DFT results

Formula & Symmetry & System & Functional & Remark & Result & measured \\
\hline
HgTeSe2 & C2/m & neutral point defect Te_Hg, supercell of 36 atoms & HSE06+D3(BJ) & - & calculated widest DOS gap near the Fermi level EF 0.557 eV; calculated energy gap between occupied and unoccupied states 0.557 eV & - \\
ZnSr2O3 & Immm & point defect P_O (next to 1 Zn), 1-in-15 replacement & r2SCAN & doubtful & calculated widest DOS gap near the Fermi level EF 0.796 eV & - \\
cubic spinel Ga2ZnO4 & - & - & MGGAC & - & calculated widest DOS gap near the Fermi level EF 3.502 eV; calculated energy gap between occupied and unoccupied states 3.502 eV & - \\
MnFr3O4 & Imm2 & - & N12 & doubtful & calculated widest DOS gap near the Fermi level EF 1.309 eV & - \\
Sc2Se3 & C2/c & neutral point defect Se_i, supercell of 30 atoms & HSE06 & - & calculated widest DOS gap near the Fermi level EF 1.440 eV; calculated energy gap between occupied and unoccupied states 1.440 eV & undoped Sc2Se3 (Fddd): band gap 2.13 eV \\
ScGa3Al2N6 & P-4m2 & Zn substituting for Ga (site 1 of 2), 1 in 12 & r²SCAN+rVV10 & doubtful & calculated widest DOS gap near the Fermi level EF 2.605 eV & - \\
AlNaPO4F & C2/c & - & DD-r²SCANH & - & calculated widest DOS gap near the Fermi level EF 10.44 eV; calculated energy gap between occupied and unoccupied states 10.44 eV & - \\
Bi2AgO3F & P21/m & - & HSE06 & - & calculated widest DOS gap near the Fermi level EF 2.599 eV; calculated energy gap between occupied and unoccupied states 2.599 eV & - \\
Ca2AlNbO6 & P21/c & neutral Nb vacancy, 40-atom cell & RS-DDH & - & calculated widest DOS gap near the Fermi level EF 2.347 eV; calculated energy gap between occupied and unoccupied states 0.000 eV; M_tot per cell 5 Bohr magnetons; maximum local spin moment 0.697 Bohr magnetons & - \\
Sn3Si5 & P-4m2 & - & HSEsol & - & calculated widest DOS gap near the Fermi level EF 0.627 eV; calculated energy gap between occupied and unoccupied states 0.627 eV & - \\
SnTlCl3 & R3c & neutral point defect Sn_Tl, supercell of 30 atoms & revM06 & doubtful & calculated widest DOS gap near the Fermi level EF 2.481 eV & - \\
Al2Ga2AsSb3 & C2 & - & HSE06 & - & calculated widest DOS gap near the Fermi level EF 1.310 eV; calculated energy gap between occupied and unoccupied states 1.310 eV & - \\
MgBa2F6 & P-3m1 & neutral point defect Li_i, supercell of 27 atoms & HSE06 & - & calculated widest DOS gap near the Fermi level EF 9.534 eV; calculated energy gap between occupied and unoccupied states 0.000 eV & - \\
MoSrN3 & P1 & vanadium-on-Mo substitution (site 1 of 2), 1-in-6 replacement & PBEsol & - & calculated widest DOS gap near the Fermi level EF 0.221 eV; calculated energy gap between occupied and unoccupied states 0.221 eV & - \\
tetragonal BiOBr & P4/nmm & - & HSEsol & - & calculated widest DOS gap near the Fermi level EF 2.962 eV; calculated energy gap between occupied and unoccupied states 2.962 eV & band gap 2.64 eV (PbFCl type) \\
zeta-Nb2O5 & - & vanadium-on-Nb substitution, V doping level: 5% & r²SCAN-L & - & calculated widest DOS gap near the Fermi level EF 2.400 eV; calculated energy gap between occupied and unoccupied states 2.400 eV & undoped Nb2O5 (phase not stated): band gap 3.4 eV (approximate) \\
Na2CaPbCl6 & R3 & Se substituting for Cl (site 2 of 2), 1 in 18 & HSE06 & - & calculated widest DOS gap near the Fermi level EF 2.869 eV; calculated energy gap between occupied and unoccupied states 1.688 eV; M_tot per cell 1 Bohr magnetons; maximum local spin moment 0.736 Bohr magnetons & - \\
Si6CGe5 & C2 & B substituting for Si (site 2 of 3), 1 in 24 & HSE06 & - & calculated widest DOS gap near the Fermi level EF 0.492 eV; calculated energy gap between occupied and unoccupied states 0.000 eV & - \\
Cd5Zn3S7Se & P3m1 & - & DD-r²SCANH & - & calculated widest DOS gap near the Fermi level EF 2.231 eV; calculated energy gap between occupied and unoccupied states 2.231 eV & - \\
AuKH3 & I4/mmm & point defect Ca_K, 1-in-8 replacement & HSE06 & - & calculated widest DOS gap near the Fermi level EF 1.634 eV; calculated energy gap between occupied and unoccupied states 0.000 eV & - \\
orthorhombic NbKO3 & - & point defect Ge_Nb, 1-in-8 replacement & HSE06 & doubtful: the run may have ended in a false, metastable or unconverged electronic or spin state & calculated widest DOS gap near the Fermi level EF 2.958 eV; calculated energy gap between occupied and unoccupied states 0.000 eV & - \\
CrLi2Cl4 & C2/c & - & PBEsol & not the ground state & calculated widest DOS gap near the Fermi level EF 0.631 eV; calculated energy gap between occupied and unoccupied states 0.415 eV & - \\
orthorhombic MgSiN2 & Pna21 & point defect Y_Mg, 1-in-8 replacement & PBEsol & - & calculated widest DOS gap near the Fermi level EF 3.755 eV; calculated energy gap between occupied and unoccupied states 0.000 eV & undoped MgSiN2 (wurtzite-type superstructure, orthorhombic, Pna21): band gap 5.6 eV (powder, X-ray absorption and emission spectroscopy) \\
Bi2NiF8 & - & neutral point defect V_F (next to 2 Ni) in a sheet, supercell of 33 atoms & r2SCAN & - & calculated widest DOS gap near the Fermi level EF 1.415 eV; calculated energy gap between occupied and unoccupied states 0.296 eV & - \\
Sn3Ge4Se2Te5 & Cm & S substituting for Te (site 4 of 5), 6.67% S & HSE06 & - & calculated widest DOS gap near the Fermi level EF 0.328 eV; calculated energy gap between occupied and unoccupied states 0.328 eV & - \\
SnAg2Se3 & Cm & vanadium-on-Sn substitution, 1-in-6 replacement & HISS & - & calculated widest DOS gap near the Fermi level EF 1.485 eV; calculated energy gap between occupied and unoccupied states 1.485 eV; M_tot per cell 1 Bohr magnetons; maximum local spin moment 1.290 Bohr magnetons & undoped SnAg2Se3 (phase not stated): band gap 0.81 eV (293 K, photoelectric gap, photoconductivity) \\
Al2InSc3N6 & Cm & - & PBEsol & - & calculated widest DOS gap near the Fermi level EF 1.212 eV; calculated energy gap between occupied and unoccupied states 1.212 eV & - \\
TaInMn2O6 & R3 & point defect S_O (site 1 of 2), 1-in-24 replacement & HISS & - & calculated widest DOS gap near the Fermi level EF 3.762 eV; calculated energy gap between occupied and unoccupied states 3.762 eV; M_tot per cell 0.000 Bohr magnetons; maximum local spin moment 4.411 Bohr magnetons & - \\
Ag3NO3Se & R3c & Bi substituting for Ag, 1 in 12 & HSE06 & - & calculated widest DOS gap near the Fermi level EF 1.160 eV; calculated energy gap between occupied and unoccupied states 0.838 eV & - \\
InCa3N3 & P63/m & neutral point defect V_Ca, supercell of 28 atoms & DSH & doubtful & calculated widest DOS gap near the Fermi level EF 1.729 eV; calculated energy gap between occupied and unoccupied states 1.729 eV & - \\
AlAgSiTe4 & I-4 & neutral point defect V_Al, supercell of 35 atoms & optB88-vdW & doubtful & calculated widest DOS gap near the Fermi level EF 0.506 eV & - \\
ZnBeSeTe & R3m & point defect Bi_Se, 1-in-7 replacement & HSE06 & - & calculated widest DOS gap near the Fermi level EF 1.313 eV; M_tot per cell 1 Bohr magnetons; maximum local spin moment 0.280 Bohr magnetons & - \\